Computed values

- V₃Ru (Pm-3n): PBEsol volume 13.1 Å³/atom
- BaZnTe2O7 (Ama2), -1% biaxial strain in the (001) plane: HSE06 volume 14.1 Å³/atom; vs lab value: unstrained BaZnTe2O7 (Ama2): volume = 14.12 Å³/atom (296 K, diffraction)
- dimolybdenum nitride (Mo₂N) (Pmmn): SevenNet-0 (machine-learned potential) volume 12.2 Å³/atom; vs lab value: Mo2N (I41/amd): volume = 11.76 Å³/atom (diffraction)
- CsLiPtF6 (P312): PBEsol volume 17.8 Å³/atom
- HfSc3Ni2 (Fmm2): HSEsol volume 18.3 Å³/atom
- Zr4InSiN2 (P-6m2): WC volume 16.2 Å³/atom
- PdNi2Sn4 (R-3m), at 8 GPa: HSE06 volume 17.8 Å³/atom
- Al2TeSe4 (I4/m), at 1.5 GPa: r²SCAN volume 25.3 Å³/atom